Calculated properties

Cu2H3KO10S2 in No. 12
functional: B3PW91
magnetization M: 0.1 Bohr magnetons per atom

Bi6NbO12 in No. 148
functional: PBEsol
electronic density of states near the Fermi level (within about 0.4 eV): 0.420 states/eV per atom

GeVZr in No. 139
functional: PBEsol+DMFT
maximum long-time d-shell magnetic moment in the paramagnetic phase: 0.234 μB
max. d-shell μ_inst: 1.882 μB
QP mass enhancement: 1.231

Ba2FePbS6 in No. 123
functional: r2SCAN
heat of formation: -1.0 eV per atom

perovskite LaO3Ti in No. 62, uniaxial [001] strain of -1.6%
functional: r2SCAN
electronic density of states near the Fermi level (within about 0.4 eV): 0.471 states/eV per atom
elastic strain energy: 1.806 meV atom⁻¹
axial stress under uniaxial loading (tensile positive): -2.779 GPa

Ag2CdS2Se2Sn in No. 1
functional: PBEsol
volume per atom: 25 A^3/atom

CdF3Na in No. 161, uniaxial [11-20] strain of +1%
functional: HSE06
mean transverse normal strain: -0.368 %

CaFeIrGe2 in I-4m2
functional: LDA
magnetization M: 0.1 Bohr magnetons per atom

Re2S3Te5Ti2 in No. 156
functional: HSE06
remark: doubtful: it includes the strain energy of another functional's geometry
heat of formation: -0.4 eV per atom

F6SrV in No. 166, ferromagnetic order
functional: HSE06
magnetization M: 0.1 Bohr magnetons per atom

CdPbSe2 in No. 122
functional: HSE06
heat of formation: -0.5 eV per atom

Co4GaMg3 in No. 123
functional: rMS-RPBEl
remark: doubtful: it relaxed to a cell whose proportions differ from the given one's by over 8%
magnetization M: 0.3 Bohr magnetons per atom

O3PbZn2 in No. 71
functional: SevenNet-0 (machine-learned potential)
volume per atom: 13 A^3/atom

CoTa4 in No. 87
functional: r2SCAN
magnetization M: 0.3 Bohr magnetons per atom

As3B2Ga2N in No. 38
functional: vdW-DF3-opt1
volume per atom: 15 A^3/atom

Mo3W4 in No. 139, uniaxial [110] strain of +2%
functional: r2SCAN
elastic strain energy: 7.051 meV atom⁻¹
axial stress under uniaxial loading (tensile positive): 7.267 GPa

Hf2FeSi in Cmcm
functional: TM
electronic density of states near the Fermi level (within about 0.2 eV): 0.453 states/eV per atom
spin polarisation near the Fermi level: 15.43 %
highest spin moment of any atom: 0.837 μB

HfIrSb in P-42m
functional: optPBE-vdW
volume per atom: 22 A^3/atom

Ba2InLi6 in No. 164, uniaxial [0001] strain of -3%
functional: r2SCAN
volume per atom: 29 A^3/atom

Al6PSb5 in No. 47
functional: SCAN+rVV10
remark: doubtful: it includes the strain energy of another functional's geometry
heat of formation: 0.2 eV per atom

Al8CoCu4Rh3 in No. 44
functional: PBEsol
volume per atom: 13 A^3/atom

AuCuLi8 in No. 88, -1% equibiaxial strain in (001)
functional: r2SCAN+SOC
volume per atom: 16 A^3/atom

AlIn3N5Y in No. 44, lattice fixed to that of ScIn3AlN5
functional: PBEsol
CBM effective mass: 0.11 m_e

BTi in No. 62, +1.2% equibiaxial strain in (010)
functional: HSE06
volume per atom: 11 A^3/atom
measured: unstrained BTi (Pnma): volume 10.67 Å³/atom (diffraction)